| compound | symmetry | case | functional | calculated E_g [eV] | measured |
|---|---|---|---|---|---|
| BiTaO4 | I41/amd | on the lattice of BiVO4 | PBEsol | 2.53 | unstrained BiTaO4 (P-1): band gap = 3.06 eV (powder, UV-vis diffuse reflectance) |
| C3 In2 N6 | C2/m | - | rVV10 | 0.90 | - |
| Sr2Ag2PAs | Amm2 | - | HSE06 | 0.61 | - |
| ordered Si1.5Ge0.5C3 | Cm | -0.75% equibiaxial strain in (100) | rev-vdW-DF2 | 0.94 | - |